{"compound": "tetragonal BMn₂", "space_group": "I4/mcm, #140", "system": "pressurized to 8 GPa", "experiment": "BMn2 (I4/mcm) at ambient pressure: volume 9.29 Å³/atom (diffraction)", "method": "PBEsol", "volume [Å³ per atom]": 8.3}
{"compound": "monoclinic RuSi", "space_group": "C2/m, #12", "method": "PBEsol", "volume [Å³ per atom]": 14.5}
{"compound": "tetragonal LiNaSe", "space_group": "P4/nmm, #129", "method": "PBEsol", "volume [Å³ per atom]": 19.7}
{"compound": "wolframite-type MgO₄W", "space_group": "P2/c, #13", "experiment": "volume 11.00 Å³/atom (diffraction)", "method": "SCAN+rVV10", "volume [Å³ per atom]": 10.8}